Within r²SCAN+D3, chalcopyrite silver indium telluride is found to have a formation enthalpy of -0.34 eV atom⁻¹. As measured, it has a formation enthalpy of -123 kJ/mol, or -0.3187 eV/atom.
SrAl$_2$O$_4$ (strontium aluminate) (P2$_1$, no. 4) (r2SCAN-optimized structure) was studied in LC-ωPBE, where its computed minimum direct energy gap equals 11.54 eV. Measurements on SrAl2O4 (P21) find an optical gap of 6.5 eV (onset of fundamental absorption in VUV spectra).